Computed values

Compound & Symmetry & System & Functional & Remark & Result & measured \\
\hline
WSnHfSe₆ & P2₁/m, #11 & - & r2SCAN+rVV10 & - & ρ 7.26 g/cm3; energy relative to the most stable decomposition products 113 meV atom⁻¹; atomization energy per atom 4.62 eV per atom; N(EF) 0.20 per eV per atom & - \\
cervantite (antimony tetroxide) & - & - & r²SCAN & - & G 73 GPa; Young's modulus of elasticity 178 GPa & - \\
ZnGeSb2 & Pna21 & (001) surface & r2SCAN+rVV10 & - & specific surface energy 0.7 J/m² & - \\
Al₂Au₅SrAs & R3m, #160 & - & GGA-PBEsol & - & average volume per atom 20 Å3/atom & - \\
NbTa₂O₈ & P1̄, #2 & - & HSE & - & computed band gap 3.9 eV & - \\
c-zirconium(IV) nitride & - & - & r²SCAN & - & G 110.1 GPa; Young's modulus of elasticity 278 GPa & Zr3N4 (Pnma): Young's modulus 171.5 GPa (film, mean of five paired hardness and modulus readings) \\
LiNaS & P4/nmm, #129 & - & r2SCAN+rVV10 & - & ΔEf -1.4 eV per atom & - \\
AlPt₅Li₂ & Pbam, #55 & - & r²SCAN & - & magnetic moment 0.0 Bohr magnetons per atom & - \\
LiBa₂AlB₂F₁₄ & R3, #146 & - & G0W0@r2SCAN & - & computed minimum direct gap minus fundamental gap from G0W0, excluding exciton binding 0.06 eV & - \\
InNiC & P3̄m1, #164 & - & r²SCAN & - & ρ 6.98 g/cm3; energy relative to the most stable decomposition products 74 meV atom⁻¹; atomization energy per atom 4.96 eV per atom; N(EF) 0.25 per eV per atom & - \\
Co2Ni & Fd-3m & - & r²SCAN & - & altermagnetic (AM) stabilisation energy ΔE = min(E_non-AM) − min(EAM) -296.0 meV per magnetic atom & - \\
AlCr₂Ti₄C₅ & P6₃/mmc, #194 & double counting: fixed, bands: r2scan, kelvin: 600 & r2SCAN+DMFT at 600 K with a fixed double counting & - & magnetic-ion share of the DMFT DOS at the gap edge where that share is smaller (0 if gapless or if a wide band sets the gap) 0.00 % & - \\
MgSi₅ & P31m, #157 & - & GGA-PBEsol & - & average volume per atom 20 Å3/atom & - \\
CuMn₃Po₄ & Pccm, #49 & - & r²SCAN & the magnetic order is undecided & magnetic moment 0.1 Bohr magnetons per atom & - \\
Os₂Ce & P6₃/mmc, #194 & - & r²SCAN & - & ρ 15.82 g/cm3; energy relative to the most stable decomposition products 7 meV atom⁻¹; atomization energy per atom 6.97 eV per atom; N(EF) 0.99 per eV per atom & - \\
ordered Ba₀.₅Ca₀.₅ReO₃ & Pmc2₁, #26 & - & HSE & - & average volume per atom 13 Å3/atom & - \\
Zn₂Co₃MnMoHf & Pmm2, #25 & - & r²SCAN & - & magnetic moment 0.2 Bohr magnetons per atom & - \\
MgGaAt5 & C2/m & - & r2SCAN+rVV10 & - & ΔEf -0.6 eV per atom & - \\
BeB₂C₂ & Cc, #9 & - & diffusion Monte Carlo on cohesion (with LDA's fixed nodes, against r2SCAN) & - & cohesive energy correction ΔE_coh from diffusion quantum Monte Carlo -0.13 eV per atom & - \\
Pt7Al3O6 & P-3m1 & - & r²SCAN & the magnetic order is undecided & magnetic moment 0.1 Bohr magnetons per atom & - \\
CrS & P42/mmc & - & r²SCAN & - & ΔEf -0.8 eV per atom & CrS (monoclinic, C2/c): formation enthalpy -155.6 kJ/mol (298 K) \\
Ag3CuHf2O6 & P63 & - & r²SCAN & - & ΔEf -2.0 eV per atom & - \\
Ga₂Ni₃Sb₄ & C2/m, #12 & - & r2SCAN+rVV10 & - & ρ 7.96 g/cm3; energy relative to the most stable decomposition products 37 meV atom⁻¹; atomization energy per atom 3.80 eV per atom; N(EF) 0.35 per eV per atom & - \\
TiSn3O5 & I4/mmm & - & r2SCAN+rVV10 & - & magnetic moment 0.0 Bohr magnetons per atom & - \\